With vdW-DF3-opt2, we obtain for Sr2ZnGe2OS6 (P-421m) a volume of 22.7 Å³ per atom. Measurements on Sr2ZnGe2OS6 (P-421m) find a volume of 22.92 Å³/atom (293 K, diffraction). With DFT-PBEsol, we obtain for a neutral Cd vacancy in Pd5CdP (P4/mmm) (28-atom cell, from the pure elements) a formation energy of 2.96 eV. With DFT-PBEsol, we obtain for rutile titania a hole mass (harmonic mean over directions) of 2.915 m_e. As measured, TiO2 (anatase, I41/amd) has a hole mass of 0.8 m_e. With TASK, we obtain for K6MnTe4 (P63mc) a largest spin moment on one atom of 4.522 μB. With TM, we obtain for the (100) surface of tetragonal TlFe2Se2 (I4/mmm, tetragonal) (3.6 Å thick) a work function of 4.18 eV. Calculations on Ta on the Ti site in cubic Cu2Ti (Fd-3m, cubic) (1 of 8 replaced) with DFT (LDA) yield a density of states within about 0.4 eV of the Fermi level of 1.228 states/eV per atom, a spin polarisation near the Fermi level of 25.41 % and a largest spin moment on one atom of 1.050 μB. With BEEF-vdW, we obtain for delta-Sb2Te a density of states within about 0.4 eV of the Fermi level of 0.152 states/eV per atom. Calculations on the (110) surface of tetragonal ZnCu4La5 (P4/mmm, tetragonal) (5.1 Å thick) with DFT-PBEsol yield a surface energy of 0.87 J/m². With BEEF-vdW, we obtain for the (110) surface of tetragonal Fe3Ta2La (P4/mmm, tetragonal) (10.7 Å thick) (remark: doubtful: it includes the strain energy of another functional's geometry) a surface energy of 1.73 J/m². Calculations on Co on the Rh site (site 2 of 3) in tetragonal Rh3RuCa2Si4 (P-4m2, tetragonal) (1 of 12 replaced) with DFT-r2SCAN yield a lattice constant a of 4.092 Å, a lattice constant c of 9.908 Å, a mean distance from the doped site to its 4 nearest neighbours of 2.315 Å and a change in volume per atom of -0.631 %. With DFT-r2SCAN, we obtain for the (001) surface of tetragonal Sn4Co (I41/acd, tetragonal) (5.8 Å thick) a mean distance to the nearest neighbour of 2.650 Å, a distance between the film's outermost nuclei of 2.748 Å and a shortest distance between two atoms of 2.650 Å. With TM, we obtain for monoclinic AlMo6Ti (C2/m, monoclinic) a density of states within about 0.4 eV of the Fermi level of 0.730 states/eV per atom. With DFT-r2SCAN, we obtain for the (001) surface of tetragonal NiMnP (P4/nmm, tetragonal) (11.6 Å thick) a mean distance to the nearest neighbour of 2.366 Å, a distance between the film's outermost nuclei of 9.614 Å and a shortest distance between two atoms of 2.289 Å. Calculations on the (001) surface of rock-salt yttrium monoantimonide (Fm-3m, cubic) (18.4 Å thick) with HSE12 (remark: doubtful: it includes the strain energy of another functional's geometry) yield a surface energy of 0.59 J/m². Calculations on a neutral F-site vacancy (next to 1 Cr and 1 Ni) in orthorhombic CrNiNa2F7 (Imma, orthorhombic) (supercell of 44 atoms) with r²SCAN+rVV10 (remark: not the ground state) yield a net spin moment of the cell of 19 μB and a largest spin moment on one atom of 2.564 μB. Calculations on Zn on the Nb site in A15 triniobium germanide (1 of 24 replaced) with DFT (LDA) (remark: doubtful: it includes the strain energy of another functional's geometry) yield a substitution energy of 0.36 eV.